When GeBiSbTe4 (No. 160) is calculated with DFT-r2SCAN (remark: doubtful: the gap is so narrow that the bands may be crossed or inverted), the calculated smallest direct gap is 0.084 eV. In experiments on GeBiSbTe4 (trigonal, R-3m), the band gap is 0.2 eV.

We ran DFT-PBE on Sr2GaSbO6 (Fm-3m) (remark: doubtful) and found that its hole mass (harmonic mean over directions) is 0.983 m_e.

When Al (Fm-3m) is calculated with DFT-PBE, the density of states within about 0.2 eV of the Fermi level is 0.395 states/eV per atom and the mean Fermi velocity is 15.12 10⁵ m/s.

When ZnInGaTe4 (C2) (+1.5% biaxial strain in the (001) plane) is calculated with DFT-r2SCAN, the longest distance from In to its first shell of neighbours is 2.828 Å and the strain normal to the (001) plane is -0.582 %.

When BGa$_3$In (Pm$\bar{3}$m, no. 221) is calculated with DFT-PBE, the bulk modulus is 58 GPa.

When ordered GaSe$_{0.5}$S$_{0.5}$ (P$\bar{6}$m2, no. 187) ((0001)-plane biaxial strain: -0.5%) is calculated with PBE+D3(BJ), the volume is 22.7 Å³/atom.

When gamma-titanium aluminide (P = 9 GPa) is calculated with DFT-PBEsol, the density of states within about 0.2 eV of the Fermi level is 0.871 states/eV per atom and the mean Fermi velocity is 3.806 10⁵ m/s.

When ordered FeTe$_{0.5}$Se$_{0.5}$ (P$\bar{6}$m2, no. 187) (P = 3 GPa) is calculated with CHGNet 0.3.0 (machine-learned potential), the volume is 20.5 Å³/atom.

When AgAl$_5$Ti$_2$ (P2, no. 3) is calculated with PET-OMat-S (machine-learned potential), the energy of formation is -0.16 eV/atom.

We ran DFT-r2SCAN on mullite-type Al$_4$Bi$_2$O$_9$ ((001)-plane biaxial strain: +1%) and found that its calculated smallest direct gap is 3.253 eV.

We ran SevenNet-0 (machine-learned potential) on HgSbSe2 (P3m1) and found that its energy of formation is -0.10 eV/atom.

We ran DFT-PBEsol on MgFeO3 (R-3) (-2% uniaxial strain along [0001]) and found that its net moment is 0.40 μB/atom.

When nickel monoaluminide (NiAl) (R$\bar{3}$m, no. 166) (initialized in the C2/m phase) is calculated with DFT-PBE, the elastic constant C13 is 85.28 GPa, the elastic constant C33 is 323.8 GPa, the elastic constant C44 is 62.98 GPa, the energy relative to the CuPt type structure is 1.01 meV/atom, the Poisson's ratio (Hill average) is 0.314 and the longitudinal speed of sound in a polycrystal is 6.288 km/s. In the lab, NiAl (CsCl type (B2), Pm-3m) shows a Poisson's ratio of 0.31.

When HfO$_8$Ti$_2$Zr (I$\bar{4}$, no. 82) ((001)-plane biaxial strain: -2.4%) is calculated with DFT-PBE, the mean in-plane stress, positive in tension is -11.63 GPa.

When ordered Cd$_{0.75}$Zn$_{0.25}$Se (P3m1, no. 156) is calculated with PW91, the hole mass (harmonic mean over directions) is 0.202 m_e.

When Co$_2$NiRuSi$_8$ (Pmmm, no. 47) is calculated with DFT-PBEsol, the volume is 13.2 Å³/atom.

When ordered Mg$_{0.75}$Cd$_{0.25}$S (P$\bar{6}$m2, no. 187) is calculated with DFT-PBE, the volume is 23.1 Å³/atom.

We ran DFT-PBE on CN$_4$Ti$_5$ (I4/m, no. 87) ((001)-plane biaxial strain: -0.8%) and found that its density of states within about 0.2 eV of the Fermi level is 0.395 states/eV per atom, its energy relative to the unstrained cell is 2.334 meV/atom and its mean in-plane stress, positive in tension is -4.951 GPa.

We ran DFT-HSE06 on B$_2$NP (P$\bar{6}$m2, no. 187) and found that its calculated band gap is 0.66 eV.

When BST50 (BaSrTi$_2$O$_6$) (P4/mmm, no. 123) (-1.5% [001] uniaxial strain) is calculated with DFT-PBE, the calculated smallest direct gap is 2.000 eV. When BaSrTi2O6 (alloy, Pm-3m) is measured, the smallest direct gap is 3.96 eV (film, optical transmittance).

We ran DFT-PBE on Cu$_6$InSn (P4/mmm, no. 123) ((001)-plane biaxial strain: -0.5%) (remark: doubtful) and found that its energy relative to the unstrained cell is 0.392 meV/atom.

We ran DFT (LDA) on HgNa$_2$O$_2$ (I4/mmm, no. 139) (+3.6% [100]/[001] shear strain) (remark: doubtful) and found that its lowest optical phonon at the zone centre (negative if imaginary) is 105.7 cm⁻¹.

When Cu4SnAs10 (R3m) is calculated with DFT (LDA), the lowest optical phonon at the zone centre (negative if imaginary) is 26.41 cm⁻¹.

When Fe$_2$O$_6$PbTi (R3, no. 146) is calculated with SevenNet-l3i5 (machine-learned potential), the lowest optical phonon at the zone centre (negative if imaginary) is 79.20 cm⁻¹.

When a freestanding sheet of germanium selenide (GeSe) (-1.5% in-plane biaxial strain) is calculated with DFT-HSE06, the electron affinity is 3.13 eV.

We ran DFT-PBEsol on AlAs$_2$Ga$_5$P$_4$ (Cm, no. 8) ((100)-plane biaxial strain: -4.5%) and found that its volume is 19.9 Å³/atom.

We ran GW (G₀W₀@LDA) on ordered AlP$_{0.5}$As$_{0.5}$ (P3m1, no. 156) and found that its calculated smallest direct gap is 2.324 eV.

When N$_2$TaV (P$\bar{6}$, no. 174) is calculated with DFT-PBE, the lattice constant a is 5.090 Å, the lattice constant c is 5.685 Å, the density is 10.15 g/cm³, the mean distance to the nearest neighbour is 1.993 Å, the shortest distance from V to its first shell of neighbours is 1.920 Å and the longest distance from V to its first shell of neighbours is 2.114 Å.

When Co$_3$PtRh (R3m, no. 160) is calculated with MACE-MPA-0 (machine-learned potential), the lowest optical phonon at the zone centre (negative if imaginary) is 55.97 cm⁻¹.

When copper monotelluride (CuTe) (F$\bar{4}$3m, no. 216) is calculated with DFT-PBE, the elastic constant C44 is 11.86 GPa, the Poisson's ratio (Hill average) is 0.436, the longitudinal speed of sound in a polycrystal is 3.246 km/s, the transverse speed of sound in a polycrystal is 1.093 km/s and the elastic Debye temperature is 125.6 K.

When NaCl-type lanthanum monosulfide is calculated with DFT-PBE, the density of states within about 0.2 eV of the Fermi level is 0.588 states/eV per atom and the mean Fermi velocity is 6.774 10⁵ m/s.

When cubic potassium fluorosilicate ((001)-plane biaxial strain: +2%) is calculated with DFT-PBE, the density is 2.516 g/cm³, the mean distance to the nearest neighbour is 1.993 Å, the shortest distance from Si to its first shell of neighbours is 1.713 Å, the longest distance from Si to its first shell of neighbours is 1.720 Å and the strain normal to the (001) plane is -1.651 %. Measurements on unstrained K2SiF6 (cubic, Fm-3m) find a density of 2.67 g/cm³ (290 K).